DFT results

TiSi₃O₈ in P3m1, +4.5% biaxial strain in the (10-10) plane, other dimensions held by DFT (PBEsol) (remark: doubtful) → effective mass of electrons 5.10 mₑ
CaPbPt₃O₈ in R3m by DFT-LDA (remark: doubtful: the gap is so narrow that the bands may be inverted) → hole eff. mass (directional harmonic avg.) 1.369 mₑ
Sr₂ZrSnO₆ in P4/mmm, at 8 GPa by DFT (r2SCAN) → unit-cell parameter a 4.059 Å, lattice parameter c 8.065 Å, mass density 6.012 g/cm^3, mean nearest-neighbour (NN) spacing 2.179 Å, average Sr-site bond length (12 nearest neighbors) 2.864 Å
VIn3O6 in R3 by DFT (PBEsol) → volume 11.9 Å3/atom
GeSiCSn in P3m1 by DFT (r2SCAN) → formation energy 0.49 eV atom⁻¹
NbNi₉Ga₂ in P4/mmm, +2% biaxial strain in the (001) plane, other dimensions held by LAK (remark: doubtful: the average over energy may be far from the value at the Fermi level itself, and can even change the other way) → density of states N(E) averaged over approximately E_F ± 0.4 eV 0.543 states/eV per atom
ordered Ti₀.₅Zr₀.₅C in P4/mmm by DFT-LDA → volume 11.2 Å3/atom
B2 TiRu in Pm-3m, at 4 GPa by DFT (PBEsol) → density of states N(E) averaged over approximately E_F ± 0.2 eV 0.262 states/eV per atom, avg. Fermi velocity v_F 7.043 10⁵ m/s, m.p. 2645 K; vs experiment: TiRu (CsCl type, Pm-3m) at ambient pressure: melting point = 2120 °C
Cs2SrSiO4 in P-3m1 by DFT (PBEsol) → volume 17.1 Å3/atom
TaPt₄S₁₀ in C2/m, -1% biaxial strain in the (100) plane by PBE+D3(BJ) → unit-cell parameter a 21.05 Å, unit-cell parameter b 3.505 Å, lattice parameter c 7.843 Å, mass density 7.878 g/cm^3, mean nearest-neighbour (NN) spacing 2.395 Å, shortest S–neighbor distance in the first coordination shell 2.374 Å
defect chalcopyrite CdGa2Te4 in I-4 by CHGNet 0.3.0 (machine-learned potential) → volume 34.1 Å3/atom; vs experiment: volume = 31.32 Å³/atom (diffraction)
PdNi3 in Cmmm by DFT (PBE) → magnetization M 0.60 μB per atom; vs experiment: Ni0.75Pd0.25 (alloy, Fm-3m): saturation moment per atom = 0.59 μB
Cs₄Pb₃GeBr₁₂ in Im3̄m by MACE-MPA-0 (machine-learned potential) → incompressibility 21 GPa
Nb₃Mo₃RhAl in Pmm2 by PET-OMat-S (machine-learned potential) (remark: without LO-TO splitting) → maximum zone-center phonon frequency (no LO-TO splitting) 329 cm-1
Mg₂HfZrO₆ in Fm3̄m by DFT (PBE) (remark: doubtful) → hole eff. mass (directional harmonic avg.) 1.586 mₑ
PdSb₂ in C2/c by PET-OMat-S (machine-learned potential) → incompressibility 41 GPa